tetragonal copper indium telluride (CuInTe$_2$) (#122) / r²SCAN+rVV10 / volume: 30 A^3/atom; vs experimental value: volume 29.33 Å³/atom (diffraction)
trigonal Sr$_2$SF$_2$ (#164) / PBE0 / computed bandgap: 5.4 eV
Cs2Cr3Hf4Si3O24 (C2) / DFT-r2SCAN / formation enthalpy: -2.8 eV per atom
monoclinic Ca$_3$MgTa$_2$N$_6$ (#12), carriers: electrons, per-atom: 0.05 / DFT-r2SCAN / r2SCAN-calculated critical temperature for superconductivity at an electron doping level of 0.05 per atom: 3.2 K / anisotropic T$_c$ at a doping of 0.05 electrons per atom (r2SCAN): 3.2 K / r2SCAN electron-phonon coupling constant λ at a doping of 0.05 electrons per atom: 0.57 / α²F-weighted log-average phonon energy from r2SCAN with 0.05 excess electrons per atom: 18.9 meV